Simulation summary

r²SCAN predicts that HfTaN2 [P-6m2] has an average volume per atom of 11.1 Å³ per atom.

When TaC (Fm-3m) is measured, the volume is 11.04 Å³/atom (diffraction). PET-MAD-S 1.6 (machine-learned potential) predicts that WC-type tantalum carbide has an average volume per atom of 11.6 Å³ per atom.

r²SCAN predicts that VMoC2 [R-3m, no. 166] has an average volume per atom of 9.6 Å³ per atom.

GGA-PBEsol predicts that rock-salt scandium monosulfide [Fm-3m, no. 225] ((111) biaxial strain, ε = +1%) has a DOS near E_F (about ±0.2 eV) of 0.509 states/eV per atom, a Fermi-surface average of v_F of 7.445 10⁵ m/s, an intraband plasma frequency ω_p (isotropic average) of 6.698 eV, an intraband plasma energy for polarisation parallel to the basal plane of 6.683 eV, a bare c-axis plasma frequency ω_p,c of 6.728 eV and a (ρλ)_avg over directions of 8.672 10⁻¹⁶ Ω m².